First-principles data

formula & symmetry & case & functional & remark & refractive index & birefringence & lab value \\
\hline
KF & Fm-3m & - & DFT (PBEsol) & of the electrons alone, at long wavelengths & 1.42 & 0.000 & refractive index = 1.36 (298 K, visible light) \\
columbite Nb₂MnO₆ & - & - & DFT (PBEsol) & of the electrons alone, at long wavelengths & 2.86 & 0.180 & - \\
layered perovskite Ti₂Nd₂O₇ & - & - & r²SCAN0 & of the electrons alone, at long wavelengths & 2.11 & 0.0828 & - \\
CaF2 & Fm-3m & - & HSEsol & of the electrons alone, at long wavelengths & 1.46 & 0.000 & refractive index = 1.4 (average value); CaF2 (Fm-3m): size of the birefringence = 0.0025 (evaporated film, from columnar microstructure, optic axis normal to film) \\
paraelectric SbSI & Pnma & - & revPBE+D3 & of the electrons alone, at long wavelengths & 3.40 & 0.848 & SbSI (phase not stated): refractive index = 2.7 (single crystal, least principal value, typical value) \\
cubic SnMg₂ & - & - & r2SCAN meta-GGA & of the electrons alone, at long wavelengths & 3.90 & 0.000 & refractive index = 4.2 (at 550 nm, approximate value) \\
NH6AsO4 & I-42d & on the r2SCAN+D4 structure & r2SCAN meta-GGA & of the electrons alone, at long wavelengths & 1.58 & 0.0898 & refractive index = 1.5217 (tetragonal, at 589 nm, along c) \\
chalcopyrite ZnSiAs2 & I-42d & - & BLYP & of the electrons alone, at long wavelengths & 3.80 & 0.0938 & refractive index = 3.1 (experimental value quoted from a compilation) \\